Computed values

We ran HSE12s on EuCu₂Al (R-3m) and found that its net magnetic moment is 1.85 μB/atom.

When Y₂Pd₃ZnSi₄ (P-4m2) ((001) biaxial strain, ε = +1%) is calculated with r2SCAN+D3(BJ), the density of states within about 0.2 eV of the Fermi level is 0.273 states/eV per atom, the energy relative to the unstrained cell is 1.082 meV/atom and the mean in-plane stress, positive in tension is 1.143 GPa.

When laitakarite (Bi₄Se₃) (-1.2% uniaxial strain parallel to [0001]) is calculated with r2SCAN+D3(BJ), the lattice constant a is 4.281 Å, the lattice constant c is 40.30 Å, the density is 8.357 g/cm³, the mean distance to the nearest neighbour is 2.946 Å, the shortest distance from Bi to its first shell of neighbours is 2.885 Å and the longest distance from Bi to its first shell of neighbours is 3.082 Å. When unstrained Bi4Se3 (R-3m) is measured, a = 4.27, c = 40 Å (diffraction).

We ran PBEsol+SOC on BaSr₂S₃ (C2/m) and found that its volume is 28.3 Å³/atom.

We ran HSE06 on silver dicyanamide (Cmcm) (+2% uniaxial strain parallel to [001]) and found that its calculated band gap is 4.00 eV.

We ran SevenNet-0 (machine-learned potential) on AgZnAsO4 (I-4) (remark: without LO-TO splitting) and found that its highest zone-center phonon frequency is 770 cm-1.

When GaAl₃P₂Sb₂ (Amm2) (under uniaxial strain of -3% in the [001] direction, other dimensions fixed) is calculated with DD-RSH-CAM, the calculated smallest direct gap is 1.133 eV.

We ran GGA-PBEsol on Sr₂LaSnO (P4/mmm) and found that its elastic constant C33 is 120.7 GPa, its elastic constant C44 is 38.66 GPa, its Poisson's ratio (Hill average) is 0.228, its longitudinal speed of sound in a polycrystal is 4.345 km/s, its transverse speed of sound in a polycrystal is 2.579 km/s and its elastic Debye temperature is 288.3 K.

We ran PET-MAD-S 1.6+D3(BJ) (machine-learned potential) on Sc₂H₂FBr₃ (P3m1) and found that its volume is 16.7 Å³/atom.

When Zr₂InN MAX phase ((0001) biaxial strain, ε = -0.8%) is calculated with GGA-PBEsol, the density of states within about 0.2 eV of the Fermi level is 0.396 states/eV per atom, the energy relative to the unstrained cell is 1.657 meV/atom and the mean in-plane stress, positive in tension is -2.024 GPa.

When TiMoAs (P-62m) is calculated with MACE-MPA-0 (machine-learned potential), the bulk modulus is 198 GPa.

When ZnScBi (P4/nmm) is calculated with r²SCAN, the volume is 23.6 Å³/atom.

We ran HSE06 on Nb₃Si₅C₈ (P3m1) (under 4 GPa pressure) and found that its calculated band gap is 0.00 eV.

We ran PBEsol+DMFT on CaVF5 (Immm) (remark: not the ground state) and found that its largest lasting moment of a d shell in the paramagnet is 1.960 μB and its largest instantaneous moment of a d shell is 2.079 μB.

We ran GGA-PBEsol on Fe3Co4 (R3) and found that its net magnetic moment is 1.95 μB/atom.

We ran r²SCAN on ScAuSnS₃ (Cmcm) (with the lattice vectors of YAuSnS₃) and found that its hole mass (harmonic mean over directions) is 0.337 m_e.

We ran PET-OMat-S (machine-learned potential) on AgAu₅P (P4/mmm) and found that its bulk modulus is 111 GPa.

When alpha-nickel molybdate (+2.4% biaxial strain parallel to (100), zero out-of-plane strain) is calculated with GGA-PBEsol, the net magnetic moment is 0.33 μB/atom.

When C₆H₆In₂F₂O₄ (P-1) is calculated with TASK, the calculated band gap is 4.25 eV.

When proustite (silver thioarsenite) is calculated with HSE06@PBE, the calculated band gap is 1.88 eV. In experiments on it, the band gap is 2.0 eV (approximate).

We ran AM05 on LaAlSiO5 (C2/c) (remark: doubtful) and found that its hole mass (harmonic mean over directions) is 3.034 m_e.

When Sn₃SeTe₂ (P-3m1) (-0.5% uniaxial strain parallel to [0001]) is calculated with r²SCAN, the lattice constant a is 4.434 Å, the lattice constant c is 10.74 Å, the density is 6.265 g/cm³, the mean distance to the nearest neighbour is 3.103 Å, the shortest distance from Se to its first shell of neighbours is 3.037 Å and the longest distance from Se to its first shell of neighbours is 3.037 Å.

We ran mBEEF on Zr₄RuNi (P4/mmm) (remark: doubtful: it includes the strain energy of another functional's geometry) and found that its formation energy is -0.37 eV/atom.

When LiYbAg₂P₂ (P-3m1) is calculated with GGA-PBEsol, the density of states within about 0.2 eV of the Fermi level is 1.042 states/eV per atom, the shear modulus (Hill average) is 35.39 GPa, the Young's modulus (Hill average) is 92.83 GPa, the elastic constant C11 is 166.2 GPa, the elastic constant C12 is 67.15 GPa and the elastic constant C13 is 43.58 GPa.